First-principles data

TiIr (Cmcm), (010) surface, 12.2 Å film
functional: HSE06
WF: 4.5 eV

Sc2Ni2Si (C2/c), (0 1 0) surface plane, 5.0 Å thin film
functional: vdW-DF3-opt2
WF: 3.9 eV

TaSe2 (Cmce), sheet, 3 layers
functional: TM
WF: 5.5 eV
observed: TaSe2 (P63/mmc): work function 5.5 eV (film, 4 layers, in-situ ultraviolet photoemission)

FeCo5Ni12 (Cmmm), (1 0 0) surface plane, 10.4 Å thin film
functional: HSE06
WF: 4.4 eV

Co3Zn (P4/mmm), (110) surface, 7.1 Å film
functional: LDA
WF: 4.9 eV

Ba2Ag3In6 (P-62m), (10-10) surface plane, 22.3 Å thin film
functional: HISS
WF: 3.1 eV

TaWMoSe6 (Cm), sheet, 2 layers
functional: r2SCAN-L
WF: 5.3 eV

Hf4NbC2N3 (Cm), (0 1 0) surface plane, 6.8 Å thin film
functional: r2SCAN
WF: 2.5 eV

aluminum sulfide (Al2S3), substitutional Sn impurity at the Al site (6-fold site) in a sheet, substitution level 1/8
functional: LDA
remark: doubtful
WF: 5.2 eV

Sc2In3 (P4/m), (1 0 0) surface plane, 3.5 Å thin film
functional: PBEsol
WF: 3.9 eV

Ti4Co (I4/m), (1 0 0) surface plane, 7.0 Å thin film
functional: LDA
WF: 3.6 eV

CaCo2Si2N (I4/mmm), (1 0 0) surface plane, 3.7 Å thin film
functional: PBEsol
WF: 4.2 eV